DFT results

[PBE0] trigonal silver fulminate (AgNCO) in R-3, no. 148, P = 12 GPa: calculated E_gap = 5.0 eV
[optB88-vdW] PdF3 in R-3c: calculated E_gap = 0.0 eV
[CAM-B3LYP] HgCN2 in P21/c, +1.5% biaxial strain in the (010) plane: calculated E_gap = 6.4 eV
[r2SCAN+D3(BJ)] ordered InP0.4As0.6 in I-4m2, no. 119: calculated E_gap = 0.5 eV; vs expt.: InP0.4As0.6 (alloy, F-43m): band gap = 0.79 eV (film, 77 K, photoluminescence)
[HSE] ordered Cd0.75Hg0.25Te in R3m, no. 160: calculated E_gap = 0.9 eV; vs expt.: Cd0.75Hg0.25Te (alloy, F-43m): optical gap = 1.03 eV (film, electrodeposited, annealed at 300 C, optical absorption)
[PBEsol+D3(BJ)] InSbS3 in Cmc2_1, no. 36, uniaxially strained by -2.4% along [010]: calculated E_gap = 0.3 eV
[DFT-LDA] GaHg2CuSe4 in I-4, no. 82: calculated E_gap = 0.0 eV
[HSE] bismuth oxyselenide in I4/mmm, no. 139, shear strain of +3% between the [001] and [110] directions: calculated E_gap = 1.2 eV
[PBEsol+DMFT] vanadium aluminum carbide in R-3m, no. 166: calculated E_gap = 0.0 eV; vs expt.: V2AlC (MAX phase, P63/mmc): band gap = 0 eV (a metal, no gap)
[HSE06+D3(BJ)] δ-Sb2Te, +1% equibiaxial strain in (0001): calculated E_gap = 0.0 eV
[HISS+SOC] Zn3Hg4Se2Te5 in R3m, no. 160 (remark: doubtful: the gap is so narrow that the bands may be crossed or inverted): calculated E_gap = 0.1 eV
[HSE] OsPdAs in F-43m: calculated E_gap = 0.0 eV
[HSE] PtRu2Y3 in P4/mmm, no. 123: calculated E_gap = 0.0 eV
[B1WC] arsenic selenide in P-3m1, no. 164, +1.6% equibiaxial strain in (0001): calculated E_gap = 0.9 eV; vs expt.: unstrained As2Se3 (amorphous): optical gap = 1.77 eV
[PBEsol+DMFT] Co3Ti2Sc in P4/mmm, no. 123: calculated E_gap = 0.0 eV
[HSE] ZnBeSe2 in P3m1, no. 156, uniaxial ε_[0001] = -4.5%, ε_⊥ = 0: calculated E_gap = 3.7 eV
[HISS] AlZn2AgO4 in I-42m, no. 121: calculated E_gap = 2.8 eV
[PBE0] Sn2Pb3MgSe6 in C2/m, no. 12, P = 4 GPa (remark: doubtful: the k-mesh, or the interpolation on it, may be too coarse): calculated E_gap = 0.7 eV
[EV93] trigonal Se in P3121, -2% biaxial strain in the (10-10) plane: calculated E_gap = 1.3 eV; vs expt.: unstrained Se (gray, helical chains, P3121): band gap = 1.84 eV
[HSE] ordered Mg0.5Cd0.5Te0.5S0.5 in Pm, no. 6, shear strain of +5.4% between the [001] and [010] directions: calculated E_gap = 1.9 eV
[LAK] ordered Mg0.5Cd0.5SnAs2 in I-4, no. 82: calculated E_gap = 0.9 eV
[r²SCAN] AlAgSr2 in Fm-3m, no. 225: calculated E_gap = 0.0 eV
[revPBE0] NaPS2 in C2/c: calculated E_gap = 2.9 eV
[revPBE0] InAl2N3 in Imm2, +1.2% biaxial strain in the (001) plane: calculated E_gap = 3.7 eV
[DSH] Hf2In2O7 in C2/m, no. 12: calculated E_gap = 5.6 eV
[r²SCAN] zinc aluminum selenide in I-42m, no. 121, under biaxial strain of +2% in the (110) plane, other dimensions fixed: calculated E_gap = 2.4 eV; vs expt.: unstrained ZnAl2Se4 (I-4): band gap = 3.5 eV (single crystal, 298 K)
[HSE] NbZr2LuO8 in I-4, no. 82: calculated E_gap = 5.0 eV
[r2SCAN+rVV10] PdIrSi in F-43m, no. 216: calculated E_gap = 0.0 eV
[r²SCAN] ordered In0.4Ga0.6As0.4Sb0.6 in R3m, no. 160, -1% equibiaxial strain in (10-10): calculated E_gap = 0.0 eV
[HISS] ordered Mg0.25Cd0.75S in R3m, no. 160, -3% equibiaxial strain in (10-10): calculated E_gap = 2.9 eV
[PBEsol+D3(BJ)] silver aluminium selenide in P-4m2, no. 115: calculated E_gap = 0.7 eV; vs expt.: AgAlSe2 (I-42d): band gap = 2.55 eV
[GGA-PBEsol] ordered PbMgS1.5Se0.5 in R-3m, no. 166: calculated E_gap = 0.3 eV